Calculated properties

MoP2 (C2/m) by HISS => bulk elastic modulus 214 GPa [experiment: MoP2 (Cmc21): bulk modulus = 238 GPa (equation-of-state fit to compression data)]
L12 TiPt3 (Pm-3m, cubic) by SevenNet-0 (machine-learned potential) (remark: without LO-TO splitting) => highest-frequency Γ mode without LO–TO splitting 130 cm^-1
sodium lithium gallium iodide (Na2LiGaI4) (I4/mmm, tetragonal) by DFT-LDA => CBM effective mass 0.23 m_e
AgCu3 intermetallic (Cmmm, orthorhombic) by rSCAN => V/N 13.0 Å³/atom